First-principles data

When a neutral Cs monovacancy (V_Cs) (16-fold site) in orthorhombic CsIn3 [F222] (24-atom cell) is calculated with r2SCAN meta-GGA, the mean outward relaxation of the nearest neighbours around the defect is -0.062 Å and the maximum atomic displacement in the host lattice is 0.260 Å.
When a (010)-oriented orthorhombic Mo2Si3C5 surface [Imm2] (15.3 Å film) is calculated with DFT-LDA (remark: doubtful: it includes the strain energy of another functional's geometry), the E_surf is 1.8 J m⁻².
We ran r2SCAN meta-GGA on PtAuCu6 [P4/mmm] and found that its density of electronic states g(E) within roughly 0.4 eV on either side of the Fermi level is 0.260 states/eV per atom.
When cubic perovskite KTaO3 is calculated with DFT-LDA, the volume per atom is 12 Å^3/atom. Experiment gives it a volume of 12.69 Å³/atom (298 K, diffraction).
When a neutral S vacancy in Al2SSe2 [I41md] (30-atom cell, from the pure elements) is calculated with r2SCAN+D4, the ΔE_f is 3.8 eV.
When monoclinic NbV2Cr [C2/m] is calculated with DFT (PBEsol), the mean nearest-neighbour (NN) distance of niobium for a coordination number of 14 is 2.787 Å.
When a (100) film of GaSb (about 14 Å thick) is calculated with HSE06 hybrid DFT, the E_vac − E_F is 4.3 eV.
When La substituting for Ba (site 2 of 2) in 9R-BaRuO3 [R-3m] (1 in 6) is calculated with HSE06 hybrid DFT, the density of electronic states g(E) within roughly 0.4 eV on either side of the Fermi level is 0.307 states/eV per atom.
When a (010)-oriented orthorhombic NbPdSi surface [Pnma] (9.4 Å film) is calculated with r2SCAN meta-GGA, the E_surf is 2.5 J m⁻².
We ran r2SCAN-L on orthorhombic NiBiTe [Pmn2_1] and found that its density of electronic states g(E) within roughly 0.4 eV on either side of the Fermi level is 0.537 states/eV per atom.
When a neutral C interstitial in TaIr7 [Fm-3m] (32-atom cell, Ta-rich) is calculated with PET-OMat-S (machine-learned potential), the ΔE_f is 2.0 eV.
When a (11-20)-oriented rhombohedral Co3Zn surface [R-3m] (3.8 Å film) is calculated with r2SCAN meta-GGA, the density of electronic states g(E) within roughly 0.2 eV on either side of the Fermi level is 0.796 states/eV per atom, the spin polarization near E_F is -66.83 % and the largest local magnetic moment (spin contribution) is 2.102 μ_B.
When Pb substituting for Ag (Pb_Ag) in tetragonal AgCuZnGeTe4 [I-4] (1 in 4) is calculated with optPBE-vdW, the substitution energy is 0.5 eV.
We ran r2SCAN meta-GGA on a neutral Nb monovacancy (V_Nb) in tetragonal Ba2AlNbO6 [P4/mmm] (40-atom cell) and found that its M_tot per cell is 5 μ_B and its largest local magnetic moment (spin contribution) is 0.604 μ_B.
When the (100) surface of CaTl2Br4 [C2/m] (12.2 Å film) is calculated with DFT-LDA, the valence band maximum below the vacuum level is 6.5 eV.
When Rh2NiGa3 [P4/mmm] is calculated with r2SCAN meta-GGA, the a is 3.006 Å and the cell length c is 8.643 Å.
When orthorhombic Sr2NiRu3Ge4 [C222] is calculated with MACE-MPA-0 (machine-learned potential), the θ_D from the mean sound velocity is 311.0 K.
We ran r2SCAN+D3(BJ)-ATM on a (101)-oriented tetragonal ThNCl surface [P4/nmm] (10.5 Å film) (remark: doubtful: the cell's symmetry or starting geometry may have kept it from a lower structure) and found that its E_surf is 1.3 J m⁻².
We ran HSE06 hybrid DFT on Ga substituting for Pt (Ga_Pt) (site 3 of 5) in tetragonal RuPt12Pd3 [P4/mmm] (1 in 24) and found that its density of electronic states g(E) within roughly 0.4 eV on either side of the Fermi level is 0.969 states/eV per atom.
We ran PET-OMAD-S (machine-learned potential) on Ta substituting for W (Ta_W) in rhombohedral Nb3WC4 [R-3m] (1 in 4) and found that its substitution energy is -1.8 eV.
When a (001)-oriented monoclinic IrSiTe surface [P2_1/c] (11.6 Å film) is calculated with HLE17, the E_vac − E_F is 5.5 eV.
When As substituting for S in Ag2CuSnS4 [I-4] (25% As) is calculated with r2SCAN meta-GGA, the density of electronic states g(E) within roughly 0.4 eV on either side of the Fermi level is 0.513 states/eV per atom.
When monoclinic HfTa2Se6 [C2/m] is calculated with optB88-vdW (remark: doubtful: it includes the strain energy of another functional's geometry), the ΔE_f is -1.0 eV per atom.
When orthorhombic ordered CdSe0.6Te0.4 [Imm2] is calculated with LMBJ, the directionally averaged hole effective mass (harmonic mean) is 0.408 m_e.